Simulation summary

At the DFT-LDA level, orthorhombic Au1 Bi1 Cs1 Rb1 in Ama2 shows a mean electron effective mass of 0.20 m_e.
At the HSE06 hybrid DFT level, rhombohedral Bi2 Ca1 O4 in R-3m (in the unit cell of SrBi₂O₄) shows a calculated band gap of 3.33 eV.
At the HSE06+D3 level, Sn3ZnO4 in Amm2 (-3% biaxial strain in the (001) plane, other dimensions held) shows a lowest optical phonon at the zone centre (negative if imaginary) of 80.85 cm⁻¹.
In the lab, unstrained PbSiO3 (P2/c) shows a volume of 14.93 Å³/atom (diffraction). At the PET-OMat-S (machine-learned potential) level, cubic lead(II) metasilicate (PbSiO₃) in Pm-3m ((001)-plane biaxial strain: -3%) shows a volume of 10.3 Å³/atom.